Calculated properties

r2SCAN+D3(BJ) gives NaAgBr₂ (P4/mmm) an average volume per atom of 24.4 Å³/atom.

PBE+D3(BJ) gives β-cristobalite SiO₂ (I-42d) an average volume per atom of 13.5 Å³/atom. In experiments on SiO2 (P3221), the volume is 12.56 Å³/atom (diffraction).

PET-OMat-S (machine-learned potential) gives B1 SrSe an average volume per atom of 31.3 Å³/atom. As measured, it has a volume of 30.23 Å³/atom (diffraction).

r2SCAN+rVV10 predicts that TiMoN2 (Imm2) (-2.4% biaxial strain in the (001) plane) has an average volume per atom of 9.4 Å³/atom.

PET-OMAD-S (machine-learned potential) predicts that β-SrCN2 (R-3m) (-1.6% biaxial strain in the (0001) plane) has an average volume per atom of 16.5 Å³/atom. Experiment gives unstrained SrCN2 (R-3m) a volume of 17.12 Å³/atom (293 K, diffraction).

LDA gives B2 YIr (Pm-3m) an average volume per atom of 18.9 Å³/atom. In experiments on it, the volume is 19.65 Å³/atom (diffraction).

rev-vdW-DF2 gives Si₂CSn (Fmm2) (uniaxial strain ∥ [001]: -1%) an average volume per atom of 19.0 Å³/atom.

PBEsol+D3(BJ) predicts that 2H-SiC (+2% equibiaxial strain in (0001)) has an average volume per atom of 10.7 Å³/atom. Measurements on unstrained SiC (P63mc) find a volume of 10.34 Å³/atom (diffraction).

GGA-PBEsol predicts that rutile-type IrO₂ (+1.2% equibiaxial strain in (001)) has an average volume per atom of 10.7 Å³/atom. Experiment gives unstrained IrO2 (P42/mnm) a volume of 10.68 Å³/atom (diffraction).

PET-OMAD-S (machine-learned potential) gives TaNbC₂ (P4/mmm) an average volume per atom of 11.0 Å³/atom.

GGA-PBEsol gives TlBiS₂ (R-3m) (at a pressure of 6 GPa) an average volume per atom of 23.6 Å³/atom. In experiments on TlBiS2 (R-3m) at ambient pressure, the volume is 26.59 Å³/atom (295 K, diffraction).

GGA-PBEsol gives In₂AlN₃ (P-3m1) (uniaxial strain ∥ [0001]: +1.2%) an average volume per atom of 11.2 Å³/atom.

MEAM (force field) predicts that omega-phase Ti (at a pressure of 12 GPa) has an average volume per atom of 16.2 Å³/atom. Measurements on Ti (P63/mmc) at ambient pressure find a volume of 17.66 Å³/atom (diffraction).

GGA-PBEsol predicts that BeTe (F-43m) (-1% uniaxial strain along [111]) has an average volume per atom of 21.9 Å³/atom.

r²SCAN predicts that TaGe (P6₃/mmc) has an average volume per atom of 21.8 Å³/atom.

WC predicts that Heusler ZrCu2Al (Fm-3m) has an average volume per atom of 14.8 Å³/atom.